Compound  Space group  observed  Method  Volume per atom [A^3/atom]
WMo4  C2/m, monoclinic  -  DFT (PBEsol)  15.4
copper aluminum diselenide (CuAlSe2)  R3m, rhombohedral  CuAlSe2 (I-42d): volume 21.54 Å³/atom (diffraction)  r²SCAN+D3(BJ)-ATM  21.5
Cs3Ag2Br  P4/mmm  -  HSE06 hybrid DFT  45.5
scheelite-type gadolinium vanadate  -  GdVO4 (I41/amd): volume 13.86 Å³/atom (293 K, diffraction)  DFT (PBEsol)  12.0